crystal; symmetry; system; theory; remark; result; measured
Mg2Zn3S2Se3; Imm2; -1% biaxial strain in the (010) plane; DFT (r2SCAN); -; calculated band gap 2.53 eV; -
tetragonal FeNi4Zn3; P4/mmm, tetragonal; +1% biaxial strain in the (001) plane; DFT (r2SCAN); -; "density of states within about 0.2 eV of the Fermi level 0.493 states/eV per atom; spin polarisation near the Fermi level -40.62 %; largest spin moment on one atom 3.058 μB"; -
monoclinic Pb3Sn2HgSe6; C2/m, monoclinic; -; DFT (r2SCAN); -; volume 28.0 Å³/atom; -
α-PbO; P4/nmm, tetragonal; -; DFT-LDA; -; volume 19.0 Å³/atom; volume 19.67 Å³/atom (182 K, diffraction)
triclinic C22H4F8O2; P-1, triclinic; at 4 GPa; HISS; -; calculated band gap 2.35 eV; -
BePb3S4; I-42m; -; PET-OMat-S (machine-learned potential); -; lowest optical phonon at the zone centre (negative if imaginary) -25.08 cm⁻¹; -
monoclinic B6As5Sb; Cm, monoclinic; -2% biaxial strain in the (001) plane; GFN1-xTB (tight binding); -; mean electron effective mass 0.33 m_e; -
tetragonal Pt4Ni3Sn; I4/mmm, tetragonal; spins alternating (110) planes; optPBE-vdW; -; "density of states within about 0.4 eV of the Fermi level 1.324 states/eV per atom; largest spin moment on one atom 0.311 μB"; -
tetragonal Zr2WSi2; P4/mbm, tetragonal; -; LAK; -; density of states within about 0.2 eV of the Fermi level 0.299 states/eV per atom; -
tetragonal Ba4CuAgAu2O8; I4/mmm, tetragonal; at 7.5 GPa; PBEsol+DMFT; -; "largest lasting moment of a d shell in the paramagnet 0.039 μB; largest instantaneous moment of a d shell 0.777 μB; mass enhancement of the quasiparticles 1.010"; -
MnGa4; Im-3m; +1.5% shear strain between [110] and [001]; v2-sregTM; not the ground state; "density of states within about 0.2 eV of the Fermi level 0.309 states/eV per atom; spin polarisation near the Fermi level 56.70 %; largest spin moment on one atom 0.899 μB"; MnGa4 (Im-3m): ordered moment 0.8 μB (for Mn, at 1.5 K, by neutron powder diffraction, on a polycrystal)
tetragonal YPd6Sb; P4/mmm, tetragonal; -2.4% uniaxial strain along [001]; PET-MAD-S 1.6 (machine-learned potential); -; "energy relative to the unstrained cell 3.202 meV/atom; uniaxial stress, positive in tension -2.538 GPa"; -
orthorhombic C2HCl5; Pnma, orthorhombic; at 1.5 GPa; PET-OMat-S+D3(BJ) (machine-learned potential); -; volume 19.2 Å³/atom; -
hexagonal HgO; -; +1% uniaxial strain along [11-20]; DFT-LDA; doubtful; hole mass (harmonic mean over directions) 1.858 m_e; -
KAgHgS2; C2/m; +3% biaxial strain in the (010) plane, other dimensions held; hybrid DFT (HSE06); -; "calculated smallest direct gap 1.175 eV; energy relative to the unstrained cell 4.897 meV/atom; mean in-plane stress, positive in tension 0.959 GPa"; -
trigonal Sn3SeTe2; P-3m1, trigonal; P-3m1 order with 17% unlike pairs; PET-OMat-S (machine-learned potential); -; energy relative to the P-3m1 order with 33% unlike pairs 0.708 meV/atom; -
Ba2MgS2Br2; I4/mmm; +2.4% biaxial strain in the (001) plane; DFT (PBEsol); -; "energy relative to the unstrained cell 8.452 meV/atom; mean in-plane stress, positive in tension 1.891 GPa"; -
tetragonal TaAlW2Mo2; I4/mmm, tetragonal; -; DFT (r2SCAN); -; density of states within about 0.4 eV of the Fermi level 0.840 states/eV per atom; -
AlPO4; P6222; -; MACE-MPA-0 (machine-learned potential); -; formation energy -2.83 eV/atom; AlPO4 (phase not stated): formation enthalpy -1733 kJ/mol (298 K)
hexagonal LuIn3C3; P63/mmc, hexagonal; -; PET-OMat-S (machine-learned potential); -; "elastic constant C44 61.06 GPa; Poisson's ratio (Hill average) 0.239; longitudinal speed of sound in a polycrystal 4.908 km/s; transverse speed of sound in a polycrystal 2.874 km/s; elastic Debye temperature 374.3 K"; -
trigonal Hg2MgSSe2; P-3m1, trigonal; -; SCAN+rVV10; -; density of states within about 0.2 eV of the Fermi level 0.375 states/eV per atom; -
tetragonal Zn2CrS4; I-42m, tetragonal; -; rev-vdW-DF2; -; volume 21.8 Å³/atom; -
C10H6Tl2F4N4; C2/m; at 3 GPa; GLLB-SC; -; calculated smallest direct gap 2.651 eV; -
trigonal IrCu4Ag; P3m1, trigonal; +3% uniaxial strain along [11-20], other dimensions held; hybrid DFT (HSE06); -; "energy relative to the unstrained cell 8.884 meV/atom; uniaxial stress, positive in tension 6.884 GPa"; -
tetragonal HfZr3O8; I-42m, tetragonal; +1.5% biaxial strain in the (100) plane, other dimensions held; hybrid DFT (HSE06); doubtful: the differences between the cells may be largely numerical noise or rounding; "onset of strong absorption (10 per μm) 5.893 eV; extinction coefficient at 193 nm 0.457"; -
trigonal Pt2Al3; P-3m1, trigonal; -; TM; -; calculated band gap 0.00 eV; -
rhombohedral ZrSe2; R-3m, rhombohedral; -; PBEsol0; -; calculated band gap 1.55 eV; ZrSe2 (1T, P-3m1): band gap 1.1 eV
cubic PuPt2; Fd-3m, cubic; -; DFT (PBEsol); -; formation energy -0.93 eV/atom; formation enthalpy -190 kJ/mol, or -0.656 eV/atom (298 K, Knudsen effusion mass spectrometry)
tetragonal ScPtAu2; P4/mmm, tetragonal; -; DFT (r2SCAN); -; "density 15.26 g/cm³; mean distance to the nearest neighbour 2.894 Å; lattice constant a 4.092 Å; lattice constant c 4.119 Å; mean distance from the Au site to its 12 nearest neighbours 2.900 Å"; -
monoclinic PbZrSi2O7; C2, monoclinic; on the lattice of CaZrSi2O7; MS2; -; mean electron effective mass 1.04 m_e; -
tetragonal Fe2B; I4/mcm, tetragonal; at 1.5 GPa; DFT-LDA; -; net magnetic moment 1.03 μB/atom; Fe2B (CuAl2 type, I4/mcm) at ambient pressure: saturation moment per atom 1.27 μB
cubic RaCaScPO6; F-43m, cubic; on the lattice of RaCaScSbO6; LAK; -; calculated smallest direct gap 3.280 eV; -